When copper(III) oxide (Cu2O3) (space group Fdd2) is calculated with DFT-PBEsol, the atomic volume is 9.7 Å^3/atom.

When SrN6 (space group Fddd) is calculated with SCAN+rVV10, the atomic volume is 14.5 Å^3/atom.

When Sc2Ru3Sn (space group Cmmm) is calculated with DFT (r2SCAN), the atomic volume is 16.3 Å^3/atom.

When Ge2SiC (space group P-4m2) is calculated with DFT (r2SCAN), the atomic volume is 16.4 Å^3/atom.

When Ti (P63/mmc) is measured, the volume is 17.66 Å³/atom (diffraction). When ω-titanium is calculated with spline MEAM (force field), the atomic volume is 17.2 Å^3/atom.

We ran PET-OMat-S (machine-learned potential) on Ag2MgGeS2Te2 (space group Fmm2) and found that its atomic volume is 27.4 Å^3/atom.

We ran DFT (r2SCAN) on ZrZnAl2 (space group Cmmm) and found that its atomic volume is 16.7 Å^3/atom.

Measurements on unstrained HgS (P3221) find a volume of 23.55 Å³/atom (diffraction). When cinnabar (mercury sulfide) (under biaxial strain of +1.6% in the (11-20) plane) is calculated with PET-MAD-S 1.6+D3(BJ) (machine-learned potential), the atomic volume is 24.4 Å^3/atom.

When Sc2GeSe4 (space group R-3m) is calculated with PET-OMat-S+D3(BJ) (machine-learned potential), the atomic volume is 24.8 Å^3/atom.

When Nb2ReZn (space group P4/mmm) is calculated with PET-OMat-S (machine-learned potential), the atomic volume is 16.5 Å^3/atom.

We ran r²SCAN+D3(BJ) on CaAl2SnO6 (space group R3) and found that its atomic volume is 10.2 Å^3/atom.

When Zn2HfTiO6 (space group R3) is calculated with PBE0+SOC, the atomic volume is 10.8 Å^3/atom.

When SnGeSSe (space group Cm) is calculated with DFT (r2SCAN), the atomic volume is 24.8 Å^3/atom.

When NbAl (space group Cmcm) is calculated with PET-OMat-S (machine-learned potential), the atomic volume is 17.1 Å^3/atom.

We ran r²SCAN+D3(BJ) on Sr6PtAg (space group Amm2) and found that its atomic volume is 39.5 Å^3/atom.

We ran DFT (r2SCAN) on AsVO4 (space group I41/amd) and found that its atomic volume is 11.9 Å^3/atom.

We ran DFT-PBEsol on Pt2PdAl (space group P4/mbm) and found that its atomic volume is 14.6 Å^3/atom.

We ran DFT-PBEsol on NaLi2P (space group Fm-3m) and found that its atomic volume is 14.9 Å^3/atom.

When K4ZnSb2 (space group R-3m) (under biaxial strain of -2% in the (10-10) plane) is calculated with r²SCAN+D4, the atomic volume is 41.1 Å^3/atom.

When ScMgPd6 (space group P4/mmm) is calculated with DFT (r2SCAN), the atomic volume is 15.5 Å^3/atom.

When In2LuAlSe5S (space group P1) is calculated with MACE-MPA-0+D3(BJ) (machine-learned potential), the atomic volume is 23.5 Å^3/atom.

We ran rev-vdW-DF2 on Y3RuZn2 (space group P4/mmm) and found that its atomic volume is 21.5 Å^3/atom.

We ran DFT-PBEsol on Ag6Au2TeSe3 (space group R3) and found that its atomic volume is 22.0 Å^3/atom.

We ran DFT (r2SCAN) on Zr2FeGe (space group P21/m) and found that its atomic volume is 17.8 Å^3/atom.

We ran rVV10 on ZrSn2S5Se (space group P3m1) (+0.8% biaxial strain in the (0001) plane) and found that its atomic volume is 24.2 Å^3/atom.

We ran DFT-PBEsol on theta-manganese mononitride (space group I4/mmm) and found that its atomic volume is 8.5 Å^3/atom.

We ran DFT-PBEsol on Ga4AlPAs4 (space group R3m) (under biaxial strain of -2.25% in the (0001) plane) and found that its atomic volume is 21.4 Å^3/atom.

Experiment gives SnO2 (P42/mnm) a volume of 11.92 Å³/atom (diffraction). When rutile tin dioxide is calculated with rigid-ion Morse (force field), the atomic volume is 12.0 Å^3/atom.

We ran DFT (r2SCAN) on Ti2Cr2CN (space group Imma) and found that its atomic volume is 10.6 Å^3/atom.

When CuTe2S (space group Cm) is calculated with HISS, the atomic volume is 25.0 Å^3/atom.

We ran r²SCAN-L on MgHf2In (space group Fm-3m) and found that its atomic volume is 21.0 Å^3/atom.

We ran r²SCAN+SOC on TiNb2V2N5 (space group P3m1) and found that its atomic volume is 9.7 Å^3/atom.